Simulation summary

MnAs [P4/nmm]; r2SCAN; G-modulus: 10 GPa; modulus of elasticity in tension: 25 GPa
ordered In0.2Al0.8N (001) surface [P21]; r2SCAN; surface formation energy: 2.2 J m⁻²
ZnAlN [Pm]; r2SCAN; formation enthalpy: -1.0 eV atom⁻¹
face-centered cubic Pt; r2SCAN; net magnetization: 0.0 μB/atom
Ba2LuO5 [P1]; the learned potential PET-MAD, at its own relaxed structure and not DFT's; volume V after geometry optimisation with a machine-learned force field: 17.11 Å3/atom; ML-potential energy of formation for structures optimised with the same potential: -2.652 eV atom⁻¹; energy relative to competing phases from a machine-learning potential at its own optimized geometries: 108 meV/atom
Ruddlesden–Popper Sr3Fe2O5F2 (001) surface; r2SCAN; IP: 3.4 eV
NiSnO3 [Pmn21]; r2SCAN+U+rVV10; average volume per atom: 11 Å3/atom
LaGaSiO5 [P-1], no spin; r2SCAN; formation enthalpy: -3.0 eV atom⁻¹
Nb2Cr4C3 [P4/nmm]; r2SCAN; crystallographic density Dx: 6.73 g/cm^3; formation energy with respect to competing phases: 52 meV/atom; E_coh: 5.75 eV atom⁻¹; D(EF): 0.19 per eV per atom
Ni2WAl [P-1]; r2SCAN; crystallographic density Dx: 10.87 g/cm^3; formation energy with respect to competing phases: 84 meV/atom; E_coh: 5.52 eV atom⁻¹; D(EF): 0.46 per eV per atom
Ti2V3N5 [C2/m]; r2SCAN; G-modulus: 190 GPa; modulus of elasticity in tension: 463 GPa
MnFe2Pd [I-4m2]; r2SCAN; net magnetization: 2.5 μB/atom
AcNiO3 [Pm-3m]; r2SCAN+U; formation enthalpy: -2.5 eV atom⁻¹
TiCrIr2 (102) surface [I4/mmm]; r2SCAN; surface formation energy: 2.6 J m⁻²
MnCr2VTe6 [P-31c]; r2SCAN; net magnetization: 1.2 μB/atom
Nb5Co4Ge [Cm]; r2SCAN (remark: the magnetic order is undecided); net magnetization: 0.3 μB/atom
Cu2Ta2Se5 [P-3m1]; r2SCAN+rVV10; formation enthalpy: -0.6 eV atom⁻¹
Ca3Y2Sb4 [P41]; r2SCAN; crystallographic density Dx: 4.82 g/cm^3; formation energy with respect to competing phases: 27 meV/atom; E_coh: 4.03 eV atom⁻¹
normal spinel MgIn2S4; r2SCAN; average volume per atom: 22 Å3/atom [experiment: volume = 21.80 Å³/atom (diffraction)]
WGa [R-3m]; the learned potential PET-MAD, at its own relaxed structure and not DFT's; volume V after geometry optimisation with a machine-learned force field: 15.55 Å3/atom; ML-potential energy of formation for structures optimised with the same potential: 0.200 eV atom⁻¹; energy relative to competing phases from a machine-learning potential at its own optimized geometries: 230 meV/atom
B20 MnSi (110) surface; PBEsol; workfunction: 5.0 eV
TiSe2 [R-3c]; rev-vdW-DF2; crystallographic density Dx: 5.02 g/cm^3; formation energy with respect to competing phases: 21 meV/atom; D(EF): 0.35 per eV per atom [experiment: TiSe2 (hexagonal, P-3m1): density = 5.26 g/cm³]
Fe2TiO5 [Cc]; r2SCAN+U; formation enthalpy: -2.2 eV atom⁻¹ [experiment: Fe2TiO5 (pseudobrookite, Cmcm): formation enthalpy = -1753.5 kJ/mol (298 K)]
Li2Ti2NbN5 [C2/m], no spin; r2SCAN; crystallographic density Dx: 4.69 g/cm^3; E_coh: 5.71 eV atom⁻¹
CsKCoH3 [C2/m]; r2SCAN; formation enthalpy: 0.0 eV atom⁻¹
CaZnSnN2 [Pnma]; r2SCAN; net magnetization: 0.0 μB/atom
ScGaHfO5 [Cmc21]; r2SCAN; crystallographic density Dx: 6.10 g/cm^3; formation energy with respect to competing phases: 79 meV/atom; E_coh: 6.63 eV atom⁻¹
Cr2TiN2 [C2/m]; r2SCAN; crystallographic density Dx: 5.78 g/cm^3; E_coh: 5.28 eV atom⁻¹; D(EF): 0.303 per eV per atom
Mn2Al9 [Cmcm]; r2SCAN+DMFT at 600 K with a fixed double counting, paramagnetic; paramagnetic DMFT band gap: 0.0 eV; largest single-axis instantaneous local moment from dynamical mean-field theory: 2.37 μB; DMFT persistent local moment: 1.64 μB
Mg2TiNbO5N (111) surface [P1]; r2SCAN; surface formation energy: 1.1 J m⁻²
YPt7Al4 [I4/mmm]; r2SCAN; net magnetization: 0.0 μB/atom
Li2Ba2O3 [I4/mmm]; r2SCAN; formation enthalpy: -2.2 eV atom⁻¹